Simulation summary

* Pb2AlTaO6 in P4/mmm, #123, ruthenium substituting for tantalum (Ru_Ta), 1 of 4 replaced: PBE (remark: doubtful) ΔE_sub 7.39 eV
* (010) TiO2-II surface, 11.2-Å-thick slab: PBE calculated band-gap energy 2.59 eV; vs measured: TiO2 (Pbcn): band gap = 3.18 eV (powder, nanostructure, valence-loss EELS and UV-VIS diffuse reflectance)
* Ge3Si3N8 in Pm, neutral Ge vacancy (site 1 of 3), 28-atom cell: PBE M_tot per cell 3.999 μ_B, largest local magnetic moment (spin contribution) 0.676 μ_B
* 8H-ZnS in P6_3mc, #186, neutral zinc vacancy (V_Zn) (site 3 of 4), in the zinc-rich limit, using a cell of 48 atoms: revPBE+D3(BJ) (remark: doubtful: it includes the strain energy of another functional's geometry) E_form 4.22 eV
* Nb2VN3 in Pmn21, neutral N vacancy (next to 4 Nb and 2 V), 24-atom cell: PBE mean outward NN displacement Δr around the defect 0.023 Å, maximum displacement of a host atom from its unrelaxed position 0.078 Å
* CoFe, (001) film, about 8 Å thick ({110} on the underlying cubic axes), with Ru for the outermost Fe: r2SCAN DOS near EF (about ±0.2 eV) 0.680 states/eV per atom, spin polarization ratio near the Fermi energy -36.22 %, largest local magnetic moment (spin contribution) 2.954 μ_B
* (110) diamond cubic Si surface in Fd-3m, #227, slab thickness 13.6 Å, H-passivated: LDA calculated band-gap energy 0.85 eV; vs measured: bulk Si (Fd-3m): band gap = 1.11 eV (300 K)
* ZrPtS2Te2 in Pm, #6, 2D slab, 2 ML: LDA (remark: doubtful) WF 4.65 eV
* VZn3 in Pm-3m, #221, neutral zinc vacancy (Vac_Zn), in the vanadium-rich limit, using a cell of 32 atoms: MACE-MPA-0 (machine-learned potential) E_form 1.53 eV
* sinoite (Si2N2O), (010) slab, 5.5-Å-thick slab: PBE calculated band-gap energy 2.57 eV
* Zr3CN2 in P-3m1, #164: optB88-vdW DOS near EF (about ±0.4 eV) 0.281 states/eV per atom
* Nb2C in Pnma, P substituting for C, 1 in 8: PBEsol DOS near EF (about ±0.4 eV) 0.461 states/eV per atom